Computed values

N12 run on MgLaCo2P2 (P-3m1) finished: density of states within about 0.2 eV of the Fermi level = 0.722 states/eV per atom
hybrid DFT (HSE06) run on Fr₂RbH₃ (I4/mmm) finished: calculated smallest direct gap = 3.062 eV
DFT-PBEsol run on NaGaAs (C2/m), [001], [010] shear strain component = +2.25% finished: lowest optical phonon at the zone centre (negative if imaginary) = 77.05 cm⁻¹
DFT (r2SCAN) run on Bi₂O₂Se (I4/mmm), P = 10 GPa finished: elastic constant C33 = 187.2 GPa, elastic constant C44 = 38.78 GPa, Poisson's ratio (Hill average) = 0.324, longitudinal speed of sound in a polycrystal = 4.428 km/s, transverse speed of sound in a polycrystal = 2.259 km/s, elastic Debye temperature = 293.2 K; vs measured: Bi2O2Se (I4/mmm) at ambient pressure: Poisson's ratio 0.36, longitudinal speed of sound 3541 m/s, transverse speed of sound 1637 m/s
r2SCAN0 run on AgHg₂AlTe₄ (I4̄2m) finished: volume = 33 Å³/atom
DFT (r2SCAN) run on CaSc3N (Pm-3m) (remark: without LO-TO splitting) finished: top optical phonon = 299 cm-1
DFT-PBEsol run on Na5CuSbAs (R3m) (remark: without LO-TO splitting) finished: top optical phonon = 284 cm-1
DFT-PBEsol run on AgAuCuZn (Pmmm), lattice fixed to that of RhAuCuZn finished: density of states within about 0.2 eV of the Fermi level = 0.280 states/eV per atom, mean Fermi velocity = 9.836 10⁵ m/s, Drude plasma energy (mean over directions) = 8.445 eV, resistivity times mean free path, ρλ (mean over directions) = 7.995 10⁻¹⁶ Ω m²
DFT-PBEsol run on Au₂AsPO₈ (C2), +2.4% uniaxial strain parallel to [010] finished: static permittivity = 6
SCAN run on YIn₂Al (P4/mmm) (remark: doubtful) finished: density of states within about 0.2 eV of the Fermi level = 0.433 states/eV per atom, mean Fermi velocity = 6.660 10⁵ m/s
HSE12 run on CdV2Te4 (C2/m), on the lattice of MgV2Te4 finished: calculated band gap = 0.0 eV
HSE06+D3(BJ) run on BiSeI (C2/m) finished: energy of formation = -0.6 eV/atom; vs measured: BiSeI (Pnma): formation enthalpy -102.4 kJ/mol, or -0.3538 eV/atom (powder, 298 K, EMF with an ionic-liquid electrolyte)